TaTi2Co8Ni (Pmm2, No. 25) was studied in DFT-PBE, where its volume equals 11.8 Å³/atom. Within DFT-PBEsol, Sc3B5As8 (Pm, No. 6) is found to have a volume of 16.4 Å³/atom. A sheet of SnPtSe4 (in-plane strain: +2%, biaxial) was studied in DFT (r2SCAN), where its lowest optical phonon at the zone centre (negative if imaginary) equals 82.57 cm⁻¹. Within MACE-MPA-0 (machine-learned potential), Ba2ZrFeO6 (Fm-3m, No. 225) (under an applied pressure of 12 GPa) is found to have a volume of 13.0 Å³/atom. Zn2SSe (Ima2, No. 46) was studied in Stillinger-Weber (force field), where its volume equals 21.5 Å³/atom. Within DFT-PBE, Ag is found to have an elastic constant C44 of 41.44 GPa, a Poisson's ratio (Hill average) of 0.363, a longitudinal speed of sound in a polycrystal of 3.562 km/s, a transverse speed of sound in a polycrystal of 1.652 km/s and an elastic Debye temperature of 212.1 K. When it is measured, the C44 is 46.1 GPa (A1, single crystal, 298 K, adiabatic), the Poisson's ratio is 0.37 (fcc, 298 K), the longitudinal speed of sound is 3.65 km/s (polycrystal, 295 K), the transverse speed of sound is 1660 m/s and the Debye temperature is 220 K (approximate value). Within DFT (LDA), Mo2Ni (Fm-3m) is found to have a formation energy of 0.68 eV/atom. Within DFT-PBE, WSi3C4 (P3m1, No. 156) is found to have a volume of 11.1 Å³/atom. Within DFT-PBEsol, Ti3NiSi4 (Pm, No. 6) is found to have a shortest distance from Si to its first shell of neighbours of 2.275 Å and a longest distance from Si to its first shell of neighbours of 2.842 Å. Ga7P6As (Cm) was studied in GFN1-xTB (tight binding), where its bulk modulus equals 67 GPa. Within PET-OMAD-S (machine-learned potential), fluorite-type Al2Cu ((001) plane strained biaxially by -1%) is found to have a volume of 15.5 Å³/atom. In experiments on unstrained Al2Cu (I4/mcm), the volume is 14.96 Å³/atom (diffraction). SrMgH4 (Cmc2_1, No. 36) (under an applied pressure of 4 GPa) was studied in DFT-PBE (remark: without LO-TO splitting), where its highest zone-center phonon equals 1497 cm-1. AlBN2 (P3m1) (-1% uniaxial strain along [11-20]) was studied in PBEsol+D3(BJ), where its electron effective mass equals 0.49 m_e. Within DFT (LDA), cubic Cs2AgSbBr6 is found to have a hole mass (harmonic mean over directions) of 0.280 m_e. Within DFT-PBEsol, CsBrF (I4/mmm, No. 139) ((001) plane strained biaxially by +1.5%) is found to have a volume of 30.6 Å³/atom. Ga4AsSb3 (R3m) (+4.5% biaxial strain in the (0001) plane) was studied in DFT-PBEsol, where its strain normal to the (0001) plane equals -2.126 %.